Crystal  Space group  Case  Theory  Remark  Result  experiment
InGa5PAs5  Cm  +3% biaxial strain in the (010) plane  GFN1-xTB (tight binding)  -  strain energy per atom 15.85 meV per atom; average in-plane stress (tensile positive) 3.444 GPa  -
NiZrF6  Fm-3m  -  PET-OMat-S (machine-learned potential)  -  volume per atom 16.5 A^3/atom  -
ordered WS1.5Se0.5  P-3m1, trigonal  +1.2% (0001) biaxial strain  PBE+D3(BJ)  -  lowest optical phonon frequency at Γ (imaginary shown as negative) 18.61 cm-1  -
Mg2SnSiO6  Cm, monoclinic  -  DFT (PBE)  -  average Sn-site bond length (first coordination sphere) 1.945 angstrom  -
WVSi2  Pmc21, orthorhombic  -  SevenNet-0 (machine-learned potential)  -  B_0 194 GPa  -
t-ZrO2  -  -  DFT (PBEsol)  -  calculated band gap E_g 3.98 eV  band gap 5.8 eV (tetragonal)
WTe2  -  two-dimensional structure, -1% equibiaxial in-plane strain  DFT (PBEsol)  -  strain energy per atom 2.793 meV per atom; average in-plane stress (tensile positive) -1.188 N/m  -
GaS  R3m, rhombohedral  -  GW (G₀W₀@PBEsol)  -  calculated band gap E_g 2.30 eV  GaS (3-layer polytype, R3m): band gap 2.53 eV (nanostructure, optical)
Fe3Ni5  Pmm2  -1% biaxial strain in the (001) plane  DFT (PBE)  -  maximum first-shell bond length around nickel 2.610 angstrom; ε_⊥ (normal to the (001) plane) 0.832 %  -
Al2B2N3Sb  Amm2, orthorhombic  -  DFT (PBEsol)  -  enthalpy of formation -0.26 eV per atom  -
GeSi2N4  P21/m, monoclinic  -1.2% (001) biaxial strain  DFT (PBEsol)  -  volume per atom 11.0 A^3/atom  -
PbZrO3  I4/m  -  DFT (PBEsol)  -  electron effective mass m* 0.40 m0  -
YFe4Al8  I4/mmm, tetragonal  -  DFT (PBEsol)  -  magnetization M 0.39 μB/atom  -
Pb2AlNbO6  P4/mmm, tetragonal  ε = +3% along [110], all other strain components zero  DFT (PBE)  -  strain energy per atom 10.06 meV per atom; σ (uniaxial, tension positive) 8.475 GPa  -
Sr2NiTeO6  I4/m, tetragonal  -  DFT (PBEsol)  -  volume per atom 12.3 A^3/atom  Sr2NiTeO6 (C2/m): volume 12.34 Å³/atom (diffraction)
KSrHfBiO6  F-43m  -0.75% biaxial strain in the (111) plane  DFT (PBE)  doubtful  electron effective mass m* 0.36 m0  -